* Y2La4O9 (R3, no. 146), -0.5% biaxial strain in the (0001) plane: B3LYP+D3(BJ)-ATM calculated direct gap Eg,dir 6.062 eV
* SnGeO4 (Cmmm, no. 65): DFT (LDA) calculated direct gap Eg,dir 0.510 eV
* Al2Ga4P5Sb (Cm, no. 8): HSE06@PBE calculated direct gap Eg,dir 1.374 eV
* BST 50/50 (I4mm, no. 107): r²SCANh calculated direct gap Eg,dir 3.069 eV [lab value: BaSrTi2O6 (alloy, Pm-3m): smallest direct gap = 3.96 eV (film, optical transmittance)]
* B2NP (R3m), +3% biaxial strain in the (0001) plane: HSE06@PBE calculated direct gap Eg,dir 2.078 eV
* NbBiSr2O6 (Pmm2, no. 25), on the lattice of Ba2BiNbO6: HSE06@PBE calculated direct gap Eg,dir 3.225 eV
* hafnium(IV) oxide (P42/nmc, no. 137): GW (G₀W₀@PBE) calculated direct gap Eg,dir 6.416 eV [lab value: HfO2 (phase not stated): smallest direct gap = 5.9 eV]
* ZnMg5S6 (R3, no. 146): HSE06@PBE calculated direct gap Eg,dir 4.125 eV
* InBiS2Te (Imm2, no. 44): DFT (PBE) calculated direct gap Eg,dir 1.425 eV
* GaCuAsCl (I212121, no. 24), -1.6% biaxial strain in the (100) plane: hybrid DFT (HSE06) calculated direct gap Eg,dir 1.456 eV
* 2H-stannic sulfide, -2.4% biaxial strain in the (0001) plane, other dimensions held: PBE+D3 calculated direct gap Eg,dir 1.878 eV [lab value: unstrained SnS2 (CdI2 type, P-3m1): smallest direct gap = 2.88 eV (single crystal, forbidden direct transitions, optical absorption)]
* bismuth sulphide, sheet, +1% biaxial strain in its plane: hybrid DFT (HSE06) calculated direct gap Eg,dir 2.203 eV
* Y2Tl2S3O (Pm, no. 6), +1% biaxial strain in the (001) plane: HSE06@PBE calculated direct gap Eg,dir 2.538 eV
* NbTaAg2O6 (C2, no. 5), on the lattice of Na2TaNbO6: HSE06@PBE calculated direct gap Eg,dir 3.991 eV
* cubic double perovskite Pb2ScSbO6, +4.5% biaxial strain in the (001) plane: DFT (PBE) calculated direct gap Eg,dir 2.099 eV
* Ga3AlO6 (Cm), -1% uniaxial strain along [010]: DFT (PBEsol) calculated direct gap Eg,dir 2.720 eV [lab value: Al0.5Ga1.5O3 (alloy, monoclinic beta, C2/m): band gap = 5.15 eV (film, XPS energy loss onset)]
* zincblende zinc monoxide: B3LYP calculated direct gap Eg,dir 2.676 eV [lab value: band gap = 3.27 eV (zinc blende)]
* B4N3As (P-6m2, no. 187), on the lattice of B4N3P: PBE+D3 calculated direct gap Eg,dir 0.536 eV
* ZrSSe (P-3m1, no. 164): hybrid DFT (HSE06) calculated direct gap Eg,dir 1.505 eV
* PtHfS4 (P2/m, no. 10): optB88-vdW calculated direct gap Eg,dir 0.957 eV
* Cs2SiSe3 (C2/m, no. 12), +5.4% shear strain between [001] and [010]: PBEsol+D3(BJ) calculated direct gap Eg,dir 2.238 eV
* VCdAgO4 (Pnma, no. 62), -3.6% uniaxial strain along [001]: DFT (PBE) calculated direct gap Eg,dir 1.955 eV
* Sr2HfZrO6 (P4/mmm): DFT (PBEsol) calculated direct gap Eg,dir 3.662 eV
* rhombohedral SbI3 (R-3), +1% biaxial strain in the (0001) plane: DFT (LDA) calculated direct gap Eg,dir 1.930 eV [lab value: unstrained SbI3 (R-3): band gap = 2.3 eV]
* MgZn2O3 (R3), at 15 GPa: GW (G₀W₀@PBEsol) calculated direct gap Eg,dir 3.353 eV [lab value: MgZn2O3 (alloy, P63mc): band gap = 3.99 eV (film, optical transmission)]
* WMoSe4 (P-6m2), -0.75% uniaxial strain along [0001]: PBE0@PBE calculated direct gap Eg,dir 2.634 eV [lab value: unstrained WMoSe4 (alloy, P63/mmc): smallest direct gap = 1.6 eV (80 K, reflectance)]
* SnGeTe2, sheet, +2% biaxial strain in its plane: hybrid DFT (HSE06) calculated direct gap Eg,dir 1.196 eV
* Sn2SSe3 (P3m1, no. 156), +2% biaxial strain in the (0001) plane: DFT (PBE) calculated direct gap Eg,dir 0.502 eV
* In3GaSe4 (P3m1), -2% biaxial strain in the (0001) plane: PBE+D3(BJ) calculated direct gap Eg,dir 0.691 eV
* ZnYPO (R-3m, no. 166), -0.8% biaxial strain in the (10-10) plane: DFT (PBEsol) calculated direct gap Eg,dir 1.268 eV
* Mg3Se2Te (P3m1, no. 156), +0.75% biaxial strain in the (0001) plane: hybrid DFT (HSE06) calculated direct gap Eg,dir 2.590 eV
* ordered inverse spinel dimagnesium titanate: DFT (PBE) calculated direct gap Eg,dir 3.610 eV